How well do first-principles methods describe NbFeSb (F-43m)?

Band gap. Calculations give 0.53 eV with GGA-PBEsol, 0.54 eV with revPBE+D3, 1.95 eV with PBE0, 1.11 eV with HSE03, 0.74 eV with r²SCAN, 0.51 eV with LDA, 0.32 eV with GW (G₀W₀@PBE), 0.36 eV with GW (G₀W₀@PBEsol), 1.65 eV with B3LYP, 0.55 eV with vdW-DF2, 0.54 eV with PBE+D3, 0.30 eV with GW (G₀W₀@LDA), 1.26 eV with HSE and 0.40 eV with GW (G₀W₀@HSE06). Experiment gives 0.41 eV (room-temperature FTIR reflectance).

Thermal expansion at 300 K. Calculations give 6.9 10⁻⁶/K with PBEsol, fully quasi-harmonic, 8.892 10⁻⁶/K with PET-OMAD-S (machine-learned potential), 6.7 10⁻⁶/K with PBEsol, quasi-harmonic to first order and 6.522 10⁻⁶/K with GGA-PBEsol. Measurements give 8 10⁻⁶/K (powder, 300 to 1073 K, high-temperature XRD in He) and 9 10⁻⁶/K (polycrystal, 99% dense, 300 to 1073 K, push-rod dilatometer).

Mean speed of sound. Calculations give 3.58 km/s with r²SCAN. In the lab it is 3.473 km/s (polycrystal, 300 K, ultrasonic pulse-echo).

Lattice constant a. Calculations give 5.924 Å with r²SCAN, 5.888 Å with GGA-PBEsol, 5.975 Å with BEEF-vdW, 6.002 Å with LAK, 5.956 Å with GGA-PBE, 5.846 Å with LDA, 5.866 Å with revPBE+D3, 5.897 Å with r2SCAN+D3, 5.88 Å with PBE0, 5.984 Å with revPBE, 6.105 Å with vdW-DF2, 5.947 Å with PBE+U, 5.88 Å with HSE and 6.005 Å with rVV10. Experiment gives 5.949 Å (polycrystal, 95.1% dense, X-ray diffraction), 5.953 Å (polycrystal, X-ray diffraction) and 5.956 Å (300 K, powder XRD).

Debye temperature. Calculations give 383 K with rVV10, 367 K with r2SCAN0, 411.3 K with r²SCAN, 395 K with optB86b-vdW, 421 K with r2SCANh, 407 K with PBE+D3, 409.5 K with PET-OMat-S (machine-learned potential), 410 K with LDA, 420 K with HSE, 422 K with PBE0, 409 K with LAK, 413 K with r2SCAN+D4, 390.6 K with GGA-PBE and 367.7 K with PET-OMAD-S (machine-learned potential). Measurements give 375 K (polycrystal, calorimetric, C/T vs T² fit below 11 K).

Lattice thermal conductivity at 300 K. Calculations give 27.88 W/(m K) with GGA-PBEsol, 30.69 W/(m K) with r²SCAN, 28.12 W/(m K) with PET-MAD-S 1.6 (machine-learned potential), 30.04 W/(m K) with PET-OMat-S+D3(BJ) (machine-learned potential), 30.5 W/(m K) with Boltzmann equation in r2SCAN, 33.18 W/(m K) with Boltzmann equation in the hybrid HSE06, by the Boltzmann equation in HSE06 and 24.91 W/(m K) with PET-OMat-S (machine-learned potential). In the lab it is 17 W/(m K) (thermal conductivity, polycrystal, 295 K), 17.3 W/(m K) (thermal conductivity, polycrystal, 99% dense, 295 K, less the electrons' part, laser flash) and 14 W/(m K) (thermal conductivity, polycrystal, 295 K, laser flash).